Computed values

| formula | space group | method | remark | volume [Å^3/atom] | measured |
|---|---|---|---|---|---|
| Mn₃CoSe₄ | #215 | DFT (PBEsol) | not the ground state; doubtful | 22.8 | - |
| Ni8Si7Ge | R3 | DFT (PBEsol) | - | 11.4 | - |
| Mg4La3 | I4/mmm | DFT (PBEsol) | - | 28.0 | - |
| TaMoN2 | P-6m2 | DFT (r2SCAN) | - | 10.4 | - |
| W₂Mo₂Ni | #1 | EAM (force field) | - | 15.2 | - |
| Ag₂ZnF₅ | #63 | DFT (r2SCAN) | - | 15.4 | - |
| MnFeCo₃Ni₃ | #12 | MACE-MPA-0 (machine-learned potential) | - | 11.3 | - |
| Ni₂In₃ | #164 | DFT (r2SCAN) | - | 17.6 | volume = 17.65 Å³/atom (diffraction) |
| ordered GeSe₀.₇₅Te₀.₂₅ | #11 | DFT-LDA | doubtful: it relaxed to a cell whose proportions differ from the given one's by over 8% | 22.4 | - |
| RuPtNiAl3 | P4mm | PET-OMat-S (machine-learned potential) | - | 13.4 | - |
| MnRuBiP3 | Pm | DFT (r2SCAN) | - | 16.2 | - |
| YScFe₂CGe₂ | #8 | DFT (r2SCAN) | - | 15.1 | - |
| SrIrRhO₆ | #149 | DFT (PBEsol) | - | 13.7 | - |
| thortveitite-type Ca₂As₂O₇ | - | DFT (PBEsol) | - | 14.3 | - |
| ZrSe2Br2 | P-1 | rVV10 | - | 28.3 | - |
| BeZnTe₂ | #8 | DFT (PBEsol) | - | 25.0 | - |
| Hf₂PtS₂Se₄ | #8 | r2SCAN+D3(BJ) | - | 23.2 | - |
| Ir3PtAl4 | Pmmm | PET-OMat-S (machine-learned potential) | - | 14.0 | - |
| Ca4Ru4B3C | I4mm | HISS | - | 21.1 | - |
| SrScAgTe2Se | Cmc21 | PET-OMat-S+D3(BJ) (machine-learned potential) | - | 26.6 | - |
| Zn₃PbSe₄ | #221 | hybrid DFT (HSE06) | - | 21.7 | - |
| VInO₃ | #161 | DFT (PBEsol) | - | 11.1 | - |
| FePt4Zn | P4/mmm | MACE-MPA-0 (machine-learned potential) | - | 14.7 | - |
| NbMoIr₃Co₃ | #38 | DFT (r2SCAN) | - | 13.6 | - |
| CoPt₃Ni₄ | #5 | EAM (force field) | - | 12.1 | - |
| Hf₃Co₂Ge₃ | #63 | SOGGA | - | 15.4 | - |
| GeS2 | Fdd2 | DFT (PBEsol) | - | 27.5 | volume = 24.82 Å³/atom (diffraction) |
| Zn₂Ga₂N₂SO | #6 | DFT (PBEsol) | - | 13.3 | - |
| FePdNi₃ | #2 | EAM (force field) | - | 12.0 | - |
| Cs₂PdH₄ | #136 | BLYP | - | 26.9 | - |
| WAl | #227 | mBEEF | - | 14.7 | - |
| Ta₂NbV₃Ge₄ | #38 | DFT (PBEsol) | - | 15.0 | - |